Compound; Space group; System; Theory; Remark; Result; experiment
Ag5Pb; R32, No. 155; -; r2SCAN meta-GGA; -; formation energy 0.06 eV per atom; -
Rb2CaMgBi2; P-4m2, No. 115; -; PET-OMat-S (machine-learned potential); -; volume 40.4 Å³ per atom; -
LuBiO4; P2/c, No. 13; -; r2SCAN meta-GGA; -; mean electron effective mass 0.29 electron masses; -
Sc2TeSe; P-6m2, No. 187; +1.5% uniaxial strain along [0001]; PET-OMAD-S (machine-learned potential); -; volume 22.1 Å³ per atom; -
Sr2As2O2Te3; C2/m; -; r2SCAN meta-GGA; doubtful; "mean electronic relative permittivity 16.26; long-wavelength refractive index (mean over directions) 4.032"; -
In7P5As2; R3m; -; DFT (PBEsol); -; lowest optical phonon at the zone centre (negative if imaginary) 27.57 cm⁻¹; -
nickel monosilicide; P4/nmm, No. 129; on the lattice of PdSi; DFT-LDA; -; lowest optical phonon at the zone centre (negative if imaginary) 119.2 cm⁻¹; -
CdHgZn2S4; P-42m, No. 111; +3.6% shear strain between [110] and [001]; Hartree-Fock+SOC; -; lowest optical phonon at the zone centre (negative if imaginary) 50.56 cm⁻¹; -
hexagonal magnesium boronitride; -; -; rSCAN; -; formation energy -1.10 eV per atom; -
magnesium selenate; I-4, No. 82; +0.75% biaxial strain in the (001) plane; DFT (PBEsol); -; calculated smallest direct gap 4.190 eV; -
Co2TaSi2; I4/mmm, No. 139; -; PET-OMat-S (machine-learned potential); -; bulk modulus 206 GPa; -
V3In; Pm-3n, No. 223; -; r2SCAN meta-GGA; -; lowest optical phonon at the zone centre (negative if imaginary) 74.03 cm⁻¹; -
lead hafnium oxide; R3m, No. 160; -; DFT (PBEsol); -; formation energy -2.57 eV per atom; -
Pt2Au; P-3m1, No. 164; -; r2SCAN meta-GGA; -; "density 20.36 g/cm³; mean distance to the nearest neighbour 2.804 Å; lattice constant a 2.805 Å; lattice constant c 7.026 Å; mean distance from the Au site to its 12 nearest neighbours 2.837 Å"; -
SrRuP; P4/nmm, No. 129; -2.4% biaxial strain in the (001) plane, other dimensions held; HSE06 hybrid DFT; -; lowest optical phonon at the zone centre (negative if imaginary) 86.11 cm⁻¹; -
Mg2NiAg; P4/mmm, No. 123; -; AM05; -; calculated band gap 0.00 eV; -
AgIrS2; R3m, No. 160; on the lattice of KIrS2; GW (G0W0@r2SCAN); -; calculated band gap 0.56 eV; -
Ru3Cu2Ag; P3m1, No. 156; -; DFT (PBEsol); -; "Drude plasma energy (along c) 3.879 eV; resistivity times mean free path, ρλ (mean over directions) 6.940 10⁻¹⁶ Ω m²; resistivity times mean free path, ρλ (in the basal plane) 5.501 10⁻¹⁶ Ω m²; resistivity times mean free path, ρλ (along c) 14.56 10⁻¹⁶ Ω m²; Poisson's ratio (Hill average) 0.323; longitudinal speed of sound in a polycrystal 5.517 km/s"; -
high-pressure clinoenstatite (MgSiO3); C2/c; at 8 GPa; r2SCAN meta-GGA; -; lowest optical phonon at the zone centre (negative if imaginary) 173.2 cm⁻¹; -
CdHg5Te6; P3m1, No. 156; +1.6% uniaxial strain along [0001]; DFT (PBEsol); -; lowest optical phonon at the zone centre (negative if imaginary) 15.21 cm⁻¹; -
Na2AcYSe4; P2/m, No. 10; -; r2SCAN+SOC; doubtful: it includes the strain energy of another functional's geometry; formation energy -1.98 eV per atom; -
A15 V3Au; Pm-3n; +1.6% biaxial strain in the (110) plane; r2SCAN meta-GGA; -; volume 14.4 Å³ per atom; unstrained V3Au (Pm-3m): volume 15.57 Å³/atom (diffraction)
Cd4ZnTe5; Imm2, No. 44; -; HSE06 hybrid DFT; -; calculated smallest direct gap 1.608 eV; Cd4ZnTe5 (alloy, F-43m): band gap 1.57 eV (300 K, optical transmission cut-on)
orthorhombic SrCuO2; -; -; optB88-vdW; -; volume 14.8 Å³ per atom; -
BaCd2O3; P-3m1; -; r2SCAN meta-GGA; doubtful; hole mass (harmonic mean over directions) 1.064 m_e; -
Ba2Cu3AgO4; C2/m, No. 12; +2% uniaxial strain along [010]; PET-OMAD-S (machine-learned potential); -; "energy relative to the unstrained cell 1.657 meV/atom; uniaxial stress, positive in tension 1.615 GPa"; -
Ca2PdAu; Fm-3m, No. 225; -; HSE12s; -; calculated band gap 0.00 eV; -
LaNi2Ga; P6_3/mmc, No. 194; -; DFT (PBEsol); without LO-TO splitting; highest zone-center phonon frequency 250 cm⁻¹; -
LaCu4In; F-43m, No. 216; -1% biaxial strain in the (001) plane; r2SCAN meta-GGA; without LO-TO splitting; highest zone-center phonon frequency 220 cm⁻¹; -
WRu2Ag; Ama2, No. 40; -; HSE06 hybrid DFT; -; calculated band gap 0.00 eV; -
Ga4NAs2Sb; I-42m, No. 121; at 0.5 GPa; r2SCAN meta-GGA; -; "lattice constant a 5.509 Å; lattice constant c 10.70 Å; density 5.774 g/cm³; mean distance to the nearest neighbour 2.191 Å"; -
Cd2Zn2S3Se; Pmm2, No. 25; -; DD-PBE0; -; calculated smallest direct gap 2.306 eV; -